Calculated properties

## Hg2CdSTe2 in Imm2
GGA-PBE results
ΔE<sub>f</sub>: -0.33 eV/atom

## In<sub>2</sub>Al<sub>2</sub>P<sub>3</sub>Sb in Amm2, ordered variant in Ima2
PW91 results
remark: doubtful: it includes the strain energy of another functional's geometry
ΔE<sub>f</sub>: -0.32 eV/atom

## HfWN<sub>2</sub> in P-6m2
GGA-PBEsol results
remark: without LO-TO splitting
highest phonon wavenumber at q = 0 (without LO–TO splitting): 617 cm-1

## ordered Hf<sub>0.5</sub>Zr<sub>0.5</sub>Se<sub>2</sub> in I-4m2, ε_[001] = +1.5%, uniaxial
HSEsol results
remark: doubtful: the step to a band edge, which was taken from another method's bands, may not hold here
calculated direct band gap: 0.695 eV

## Ag3CdNiSe4 in P-43m, +1% uniaxial strain along [001]
DFT-LDA results
density of states within about 0.2 eV of the Fermi energy: 0.801 states/eV per atom
electron spin polarization in an energy window around E<sub>F</sub>: 0.24 %
largest atomic spin magnetic moment: 0.258 μ_B

## w-AlN, biaxially strained by -1.5% in the (0001) plane
WC results
calculated direct band gap: 4.283 eV
expt.: unstrained AlN (adamantine, P63mc): band gap = 6.2 eV (300 K)

## Fe<sub>4</sub>Co<sub>3</sub>Pd in Cmmm, cell parameters taken from Fe<sub>4</sub>Co<sub>3</sub>Ni
WC results
density of states within about 0.2 eV of the Fermi energy: 0.961 states/eV per atom
electron spin polarization in an energy window around E<sub>F</sub>: -70.11 %
largest atomic spin magnetic moment: 2.760 μ_B

## TiCrC2 in R-3m
GGA-PBEsol results
unit-cell parameter a: 2.930 Å
c-axis length: 14.43 Å
mass density: 5.756 g cm⁻³
mean distance to the closest neighbouring atom: 2.057 Å
shortest center-to-vertex distance in the Ti coordination polyhedron: 2.113 Å
largest Ti–ligand distance in the first coordination shell: 2.113 Å

## ordered Sn<sub>0.25</sub>Si<sub>0.75</sub>O<sub>2</sub> in R3m
GGA-PBE results
remark: doubtful: it includes the strain energy of another functional's geometry
ΔE<sub>f</sub>: -2.35 eV/atom

## ordered HgS<sub>0.5</sub>Te<sub>0.5</sub> in P3m1, biaxially strained by +1% in the (0001) plane
GGA-PBEsol results
lattice strain perpendicular to the (0001) planes: -0.813 %

## ZnCl<sub>2</sub>, freestanding sheet, biaxial in-plane strain ε = +2%
revPBE+D3(BJ) results
E<sub>strained</sub> − E<sub>unstrained</sub>: 4.547 meV/atom
average in-plane stress σ<sub>2D</sub> (+ tensile, − compressive): 1.097 N/m

## Li<sub>2</sub>RhScO<sub>4</sub> in P-3m1, pressurized to 2.5 GPa
GGA-PBEsol results
calculated direct band gap: 1.313 eV

## In<sub>4</sub>AlP<sub>3</sub>As<sub>2</sub> in R3m, biaxially strained by -0.8% in the (0001) plane
GGA-PBE results
remark: doubtful: the gap is so narrow that the bands may be inverted
m<sub>e</sub>*: 0.03 m₀

## Pb2HfTiO6 in I4mm
GGA-PBEsol results
volume per atom: 13.2 Å^3/atom

## Mn<sub>2</sub>Sb in P4/nmm, [001], [110] shear strain component = +4.5%
GGA-PBE results
remark: not the ground state
magnetic moment: 1.68 μB/atom
expt.: unstrained Mn2Sb (P4/nmm): saturation moment per atom = 0.627 μB (0 K, absolute saturation)

## K<sub>3</sub>NaS<sub>2</sub>O<sub>8</sub> in P-3m1
HSE06@PBE results
calculated band gap: 7.47 eV

## In<sub>2</sub>GaAs<sub>3</sub> in P3m1, P3m1 ordered phase, 33% dissimilar pairs
GGA-PBEsol results
remark: doubtful: it includes the strain energy of another functional's geometry
ΔE<sub>f</sub>: -0.19 eV/atom

## cubic perovskite SrNbO<sub>3</sub> in Pm-3m, -1.5% axial strain along [110] at fixed cross-section
GGA-PBE results
lowest optical-branch frequency at the BZ center (negative for an imaginary mode): 85.32 cm-1

## ordered Hf<sub>0.5</sub>Zr<sub>0.5</sub>N in P4/mmm
optB88-vdW results
ΔE<sub>f</sub>: -2.16 eV/atom

## hexagonal Na<sub>3</sub>Sb, pressurized to 1 GPa
GW (G₀W₀@PBE) results
calculated band gap: 1.07 eV
expt.: Na3Sb (hexagonal, Na3As type, P63/mmc): band gap = 1.1 eV (n-type)

## Sn4SSeTe2 in P2/m
GGA-PBE results
K<sub>0</sub>: 45 GPa

## VCoSi in F-43m, ε_[001] = +1%, uniaxial
GGA-PBE results
remark: doubtful
total (electronic + ionic) dielectric constant: 43.7

## Ga4AsP3 in P-43m
GGA-PBE results
lowest optical-branch frequency at the BZ center (negative for an imaginary mode): 90.40 cm-1
n<sub>e</sub> − n<sub>o</sub>: 0.000

## beta-quartz SiO<sub>2</sub>, ε_[1-100] = +1.5%, uniaxial
GGA-PBEsol results
volume per atom: 13.9 Å^3/atom
expt.: unstrained SiO2 (P6222): volume = 13.23 Å³/atom (diffraction)

## berlinite (AlPO4) in P3221
GGA-PBEsol results
ΔE<sub>f</sub>: -2.73 eV/atom
expt.: formation enthalpy = -1734 kJ/mol (hexagonal, 298.15 K)

## Ag2CoAl in P4/mmm, at 6 GPa
PET-OMAD-S (machine-learned potential) results
lowest optical-branch frequency at the BZ center (negative for an imaginary mode): 111.0 cm-1

## RbBiF<sub>4</sub> in R-3m
r²SCAN results
mass density: 5.609 g cm⁻³
mean distance to the closest neighbouring atom: 2.400 Å
unit-cell parameter a: 4.165 Å
c-axis length: 21.90 Å
mean distance between the rubidium site and the 8 closest atoms: 2.887 Å
expt.: RbBiF4 (Fm-3m): density = 6.3 g/cm³

## ordered SnS<sub>0.5</sub>Te<sub>0.5</sub> in P4/nmm, pressurized to 3 GPa
r²SCAN results
volume per atom: 27.1 Å^3/atom

## Ca<sub>2</sub>OF<sub>2</sub> in Cmmm, pressurized to 4.5 GPa
r²SCAN results
m<sub>e</sub>*: 0.67 m₀

## ordered Ta<sub>0.5</sub>Nb<sub>0.5</sub>N in P-6
PET-MAD-S 1.6 (machine-learned potential) results
ΔE<sub>f</sub>: -1.37 eV/atom

## SnGa<sub>2</sub>O<sub>4</sub> in Ama2
MACE-MPA-0 (machine-learned potential) results
volume per atom: 15.9 Å^3/atom

## beta′-CuZn
r²SCAN results
remark: doubtful
average band velocity magnitude at E<sub>F</sub>: 14.06 10⁵ m/s